HSE06 run on PdF4 [Fdd2], (100) surface, 13.8 Å film (remark: doubtful: the k-points may have missed a band edge, or a crossing of bands) finished: calculated band gap = 1.64 eV
MS1 run on AuCu3-type YPd3, (1 1 1) face, 11.7 Å film finished: calculated band gap = 0.00 eV [measured: bulk YPd3 (Pm-3m): band gap 0 eV (a metal, no gap)]
HSE06 run on orthorhombic ordered Hg0.4Zn0.6S [Imm2], (1 0 0) face, 7.8 Å film finished: calculated band gap = 2.53 eV
HSE06 run on monoclinic SrLuF5 (strontium lutetium fluoride) [C2/c] finished: calculated band gap = 9.28 eV
HSE06 run on BaAg3Sn [I4mm], (100) surface, 7.4 Å film finished: calculated band gap = 0.00 eV
HSE06 run on Rh5Ni4 [I4/mmm], (001) surface, 5.5 Å film finished: calculated band gap = 0.00 eV
r2SCAN run on IrRhNi2Al4 [R-3m] finished: calculated band gap = 0.00 eV
PBEsol run on tetragonal ordered TaW0.8Mo0.2 [P4/mmm], (1 1 0) face, 9.1 Å film finished: calculated band gap = 0.00 eV
OFR2 run on monoclinic Ag-In-Sn compound Ag3In2Sn2 [C2/m], (1 1 0) face, 9.0 Å film finished: calculated band gap = 0.00 eV
LDA run on trigonal Cd6S2Se3Te [P31m], (10-10) face, 19.3 Å film finished: calculated band gap = 1.00 eV
HISS run on cubic Mg-Sc-Zr-Ir compound MgScZrIr [F-43m], (1 1 0) face, 4.7 Å film finished: calculated band gap = 0.00 eV
HSE06 run on CrPdAs [Pnma], (010) surface, 5.7 Å film finished: calculated band gap = 0.00 eV
HISS run on monoclinic ordered In0.5Ga0.5S [C2/c], (1 0 0) face, 11.7 Å film finished: calculated band gap = 0.43 eV
HSE06 run on tetragonal Ta-Mo compound Ta2Mo [I4/mmm] finished: calculated band gap = 0.00 eV
evGW@r2SCAN run on scheelite strontium tungsten oxide finished: calculated band gap = 7.62 eV
r2SCAN run on Ti3Pd3Si2Ge [P-6] finished: calculated band gap = 0.00 eV
HSE12 run on hexagonal TiVMo2N4 (titanium vanadium molybdenum nitride) [P-6m2], (11-20) face, 7.0 Å film finished: calculated band gap = 0.00 eV
HSE06 run on trigonal Rb2NaIrCl6 (rubidium sodium iridium chloride) [P-3m1], (11-20) face, 14.0 Å film finished: calculated band gap = 3.41 eV
MS-PBEl run on orthorhombic Ni5SnAs2 (nickel tin arsenide) [Immm], (0 0 1) face, 11.1 Å film finished: calculated band gap = 0.00 eV
r2SCAN run on tetragonal Ag5ZnP (silver zinc phosphide) [P4/mmm] finished: calculated band gap = 0.00 eV
HSE06 run on tetragonal Nb-Ni-Al compound NbNiAl2 [P4/mmm], (1 1 0) face, 4.0 Å film finished: calculated band gap = 0.00 eV
HSEsol run on tetragonal Mg-Zr-Pd compound MgZrPd2 [P4/mmm], (1 1 0) face, 9.1 Å film finished: calculated band gap = 0.00 eV
HISS run on monoclinic MgZn2O3 (magnesium zinc oxide) [Cc], (0 1 0) face, 14.5 Å film finished: calculated band gap = 4.22 eV [measured: MgZn2O3 (alloy, P63mc): band gap 3.99 eV (film, optical transmission)]
PBEsol run on orthorhombic Fe-Co-Ni-Pt compound Fe6Co3Ni3Pt2 [Amm2] finished: calculated band gap = 0.00 eV
N12 run on monoclinic Sc-Zn-Al compound Sc3Zn4Al2 [C2/m], (0 0 1) face, 7.3 Å film finished: calculated band gap = 0.00 eV
HSE06 run on monoclinic TbTaO4 (terbium orthotantalate) [C2/c], (0 1 0) face, 5.5 Å film (remark: doubtful) finished: calculated band gap = 5.57 eV [measured: bulk TbTaO4 (C2/c): band gap 4.0 eV (optical transmittance)]
PBEsol run on hexagonal KBaSb (potassium barium antimonide) [P6_3/mmc] finished: calculated band gap = 0.20 eV
HSE06 run on Au5Sn [R32], (10-10) surface, 8.8 Å film finished: calculated band gap = 0.00 eV [measured: bulk Au5Sn (R32): band gap 0 eV (a metal, no gap)]
HSE06 run on monoclinic CaFeGe2O6 [C2/c], (0 0 1) face, 10.4 Å film finished: calculated band gap = 2.25 eV
HSE06 run on CoTeI [C2/m], sheet, 3 layers finished: calculated band gap = 1.23 eV
HSE06 run on orthorhombic GaTaO4 (gallium orthotantalate) [Pna2_1], (0 1 0) face, 9.3 Å film finished: calculated band gap = 4.89 eV [measured: bulk GaTaO4 (P2/c): band gap 4.61 eV (powder, diffuse reflectance)]
HSE06+D3 run on monoclinic MgSn3O4 (magnesium tin oxide) [C2/m], sheet, 1 layer finished: calculated band gap = 3.13 eV